Calculated properties

- cubic cadmium(II) selenide (#216), on the lattice of CdS: LDA isotropic Poisson ratio (VRH) 0.461; vs expt.: unstrained CdSe (P63mc): Poisson's ratio 0.37
- cubic Ba2BiTaO6: PBEsol isotropic Poisson ratio (VRH) 0.313, polycrystalline longitudinal elastic wave velocity v_l 5.228 km s⁻¹, S-wave velocity of the polycrystalline material 2.725 km s⁻¹, Debye characteristic temperature from elastic data 361.5 K
- cubic CaTiO3 (Pm-3m): r2SCAN isotropic Poisson ratio (VRH) 0.251, polycrystalline longitudinal elastic wave velocity v_l 9.415 km s⁻¹, S-wave velocity of the polycrystalline material 5.430 km s⁻¹, Debye characteristic temperature from elastic data 796.8 K; vs expt.: CaTiO3 (Pnma): Debye temperature 750 K (calorimetric, from low-temperature heat capacity); CaTiO3 (perovskite, Pnma): Poisson's ratio 0.25, longitudinal speed of sound 8.84 km/s (isotropic aggregate), transverse speed of sound 5.07 km/s (isotropic aggregate value)
- cubic Ba2ZrNbO6 (#225): PBEsol isotropic Poisson ratio (VRH) 0.270, polycrystalline longitudinal elastic wave velocity v_l 6.787 km s⁻¹, S-wave velocity of the polycrystalline material 3.812 km s⁻¹, Debye characteristic temperature from elastic data 522.2 K
- cubic Pt3In (#221), on the lattice of Pt3Ag: BLYP isotropic Poisson ratio (VRH) 0.373, polycrystalline longitudinal elastic wave velocity v_l 4.027 km s⁻¹, S-wave velocity of the polycrystalline material 1.813 km s⁻¹, Debye characteristic temperature from elastic data 236.5 K; vs expt.: unstrained Pt3In (Cu3Au type, Pm-3m): Debye temperature 272 K (calorimetric, extrapolated to 0 K)
- cubic perovskite rubidium trifluorocadmate: r2SCAN isotropic Poisson ratio (VRH) 0.323, polycrystalline longitudinal elastic wave velocity v_l 4.532 km s⁻¹, S-wave velocity of the polycrystalline material 2.318 km s⁻¹, Debye characteristic temperature from elastic data 299.4 K; vs expt.: Poisson's ratio 0.316 (cubic perovskite, 298 K, Hill average of single-crystal elastic constants, ultrasonic pulse), longitudinal speed of sound 4.387 km/s (cubic perovskite, 298 K, Hill average of single-crystal elastic constants, ultrasonic pulse), transverse speed of sound 2.274 km/s (perovskite (cubic), 298 K, Hill average from single-crystal constants, ultrasonic pulse), Debye temperature 294.5 K (perovskite (cubic), 298 K, from elastic constants, from room-temperature elastic constants, Hill average)
- cubic YGa3 (#221): optB88-vdW isotropic Poisson ratio (VRH) 0.276, polycrystalline longitudinal elastic wave velocity v_l 4.243 km s⁻¹, S-wave velocity of the polycrystalline material 2.362 km s⁻¹, Debye characteristic temperature from elastic data 290.6 K
- rock salt silver monochloride (#225): PBEsol isotropic Poisson ratio (VRH) 0.436, polycrystalline longitudinal elastic wave velocity v_l 3.381 km s⁻¹, S-wave velocity of the polycrystalline material 1.138 km s⁻¹, Debye characteristic temperature from elastic data 141.4 K; vs expt.: Poisson's ratio 0.41 (cerargyrite), longitudinal speed of sound 3.132 km/s (rock salt, 293 K, Hill average of single-crystal constants, ultrasonic pulse), transverse speed of sound 1.194 km/s (rock salt, 293 K, Hill average of single-crystal constants, ultrasonic pulse), Debye temperature 161 K (single crystal, from elastic constants)
- CsCl-type AlCo: r2SCAN isotropic Poisson ratio (VRH) 0.225, polycrystalline longitudinal elastic wave velocity v_l 7.719 km s⁻¹, S-wave velocity of the polycrystalline material 4.596 km s⁻¹, Debye characteristic temperature from elastic data 676.5 K; vs expt.: Debye temperature 630 K (calorimetric, adiabatic low-temperature calorimetry)
- auricupride (AuCu3), on the lattice of PdCu3: PW91 isotropic Poisson ratio (VRH) 0.370, polycrystalline longitudinal elastic wave velocity v_l 4.819 km s⁻¹, S-wave velocity of the polycrystalline material 2.189 km s⁻¹, Debye characteristic temperature from elastic data 314.6 K; vs expt.: unstrained AuCu3 (ordered L1_2, Pm-3m): Debye temperature 285 K (calorimetric)
- cubic hafnium(IV) carbide (#225), on the lattice of TiC: PBEsol isotropic Poisson ratio (VRH) 0.277, polycrystalline longitudinal elastic wave velocity v_l 7.714 km s⁻¹, S-wave velocity of the polycrystalline material 4.286 km s⁻¹, Debye characteristic temperature from elastic data 661.3 K; vs expt.: unstrained HfC (NaCl type, Fm-3m): Debye temperature 549 K (calorimetric); unstrained HfC (cubic, Fm-3m): Poisson's ratio 0.18
- rock-salt BaSe (Fm-3m): WC isotropic Poisson ratio (VRH) 0.259, polycrystalline longitudinal elastic wave velocity v_l 3.744 km s⁻¹, S-wave velocity of the polycrystalline material 2.135 km s⁻¹, Debye characteristic temperature from elastic data 215.1 K
- cubic cesium cadmium tribromide (#221), on the lattice of CsPbBr3: PBEsol+D3 isotropic Poisson ratio (VRH) 0.195, polycrystalline longitudinal elastic wave velocity v_l 2.368 km s⁻¹, S-wave velocity of the polycrystalline material 1.458 km s⁻¹, Debye characteristic temperature from elastic data 141.0 K
- cubic indium metal (#225): PBE isotropic Poisson ratio (VRH) 0.458; vs expt.: In (A6 (tetragonal), I4/mmm): Poisson's ratio 0.455
- rock salt barium monotelluride (#225): PBE isotropic Poisson ratio (VRH) 0.258, polycrystalline longitudinal elastic wave velocity v_l 3.190 km s⁻¹, S-wave velocity of the polycrystalline material 1.821 km s⁻¹, Debye characteristic temperature from elastic data 170.6 K
- SrSnO3 (Pm-3m), on the lattice of SrTiO3: r2SCAN isotropic Poisson ratio (VRH) 0.289, polycrystalline longitudinal elastic wave velocity v_l 8.041 km s⁻¹, S-wave velocity of the polycrystalline material 4.377 km s⁻¹, Debye characteristic temperature from elastic data 635.2 K
- cubic indium monobromide (#221): PBEsol isotropic Poisson ratio (VRH) 0.356, polycrystalline longitudinal elastic wave velocity v_l 2.671 km s⁻¹, S-wave velocity of the polycrystalline material 1.265 km s⁻¹, Debye characteristic temperature from elastic data 138.0 K
- cubic Ca6BiSiN2 (#225): PBEsol isotropic Poisson ratio (VRH) 0.196, polycrystalline longitudinal elastic wave velocity v_l 5.667 km s⁻¹, S-wave velocity of the polycrystalline material 3.486 km s⁻¹, Debye characteristic temperature from elastic data 408.7 K
- Na2CdGe (F-43m): LDA isotropic Poisson ratio (VRH) 0.289, polycrystalline longitudinal elastic wave velocity v_l 3.642 km s⁻¹, S-wave velocity of the polycrystalline material 1.984 km s⁻¹, Debye characteristic temperature from elastic data 243.2 K
- cubic caesium lead bromide (#221): PBE isotropic Poisson ratio (VRH) 0.313, polycrystalline longitudinal elastic wave velocity v_l 2.570 km s⁻¹, S-wave velocity of the polycrystalline material 1.341 km s⁻¹, Debye characteristic temperature from elastic data 127.1 K
- Cs2AgScF6 (Fm-3m), on the lattice of Cs2AgGaF6: PBE isotropic Poisson ratio (VRH) 0.358, polycrystalline longitudinal elastic wave velocity v_l 4.016 km s⁻¹, S-wave velocity of the polycrystalline material 1.890 km s⁻¹, Debye characteristic temperature from elastic data 241.8 K
- B2 RhAl (Pm-3m): AM05 isotropic Poisson ratio (VRH) 0.292, polycrystalline longitudinal elastic wave velocity v_l 6.518 km s⁻¹, S-wave velocity of the polycrystalline material 3.535 km s⁻¹, Debye characteristic temperature from elastic data 497.4 K
- vacancy-ordered double perovskite cesium chlorostannate (#225): PBEsol+D3(BJ) isotropic Poisson ratio (VRH) 0.266, polycrystalline longitudinal elastic wave velocity v_l 2.713 km s⁻¹, S-wave velocity of the polycrystalline material 1.533 km s⁻¹, Debye characteristic temperature from elastic data 166.5 K
- cubic Laves phase ZrV2: PBEsol isotropic Poisson ratio (VRH) 0.457, polycrystalline longitudinal elastic wave velocity v_l 5.019 km s⁻¹, S-wave velocity of the polycrystalline material 1.418 km s⁻¹, Debye characteristic temperature from elastic data 191.4 K; vs expt.: Debye temperature 219 K (Laves phase, calorimetric)
- cubic Lu3InS4 (#221): PBE isotropic Poisson ratio (VRH) 0.327, polycrystalline longitudinal elastic wave velocity v_l 4.027 km s⁻¹, S-wave velocity of the polycrystalline material 2.041 km s⁻¹, Debye characteristic temperature from elastic data 247.3 K
- germanium-I: PBEsol isotropic Poisson ratio (VRH) 0.218, H_V (empirical estimate) 7.172 GPa, polycrystalline longitudinal elastic wave velocity v_l 5.013 km s⁻¹, S-wave velocity of the polycrystalline material 3.009 km s⁻¹, Debye characteristic temperature from elastic data 348.5 K; vs expt.: Poisson's ratio 0.26 (296 K), microindentation hardness 7.644 GPa, longitudinal speed of sound 5.18 km/s (293 K), transverse speed of sound 3.18 km/s (298 K, quasi-isotropic), Debye temperature 370 K (diamond structure, approximate value)
- CaSrSn2O6 (Fm-3m): PBE isotropic Poisson ratio (VRH) 0.253, polycrystalline longitudinal elastic wave velocity v_l 6.838 km s⁻¹, S-wave velocity of the polycrystalline material 3.931 km s⁻¹, Debye characteristic temperature from elastic data 545.0 K
- cubic tungstia (#221): PBEsol isotropic Poisson ratio (VRH) 0.276, polycrystalline longitudinal elastic wave velocity v_l 7.806 km s⁻¹, S-wave velocity of the polycrystalline material 4.341 km s⁻¹, Debye characteristic temperature from elastic data 600.1 K; vs expt.: WO3 (phase not stated): Debye temperature 380 K (1 to 55 K, calorimetric, heat capacity)
- cubic barium metatitanate: PBE isotropic Poisson ratio (VRH) 0.226, polycrystalline longitudinal elastic wave velocity v_l 7.203 km s⁻¹, S-wave velocity of the polycrystalline material 4.288 km s⁻¹, Debye characteristic temperature from elastic data 598.1 K; vs expt.: BaTiO3 (P4mm): Poisson's ratio 0.31 (polycrystal), longitudinal speed of sound 5.64 km/s, transverse speed of sound 3160 m/s, or 3.16 km/s (298 K, poled ceramic, constant D)
- cubic boron monophosphide: PBE isotropic Poisson ratio (VRH) 0.124, H_V (empirical estimate) 24.49 GPa, polycrystalline longitudinal elastic wave velocity v_l 11.31 km s⁻¹, S-wave velocity of the polycrystalline material 7.410 km s⁻¹, Debye characteristic temperature from elastic data 1063 K; vs expt.: Poisson's ratio 0.19, Vickers hardness 33 GPa (indentation), Debye temperature 985 K
- cubic lithium zinc nitride (#216): LDA isotropic Poisson ratio (VRH) 0.208, polycrystalline longitudinal elastic wave velocity v_l 7.280 km s⁻¹, S-wave velocity of the polycrystalline material 4.420 km s⁻¹, Debye characteristic temperature from elastic data 694.2 K
- c-elemental silicon: WC isotropic Poisson ratio (VRH) 0.231, H_V (empirical estimate) 8.937 GPa, polycrystalline longitudinal elastic wave velocity v_l 8.606 km s⁻¹, S-wave velocity of the polycrystalline material 5.092 km s⁻¹, Debye characteristic temperature from elastic data 614.3 K; vs expt.: Poisson's ratio 0.22 (diamond, single crystal), Vickers hardness 12 GPa, longitudinal speed of sound 8429 m/s, or 8.429 km/s, transverse speed of sound 5.35 km/s (298 K, isotropic average from elastic moduli), Debye temperature 645 K (single crystal, 280 K)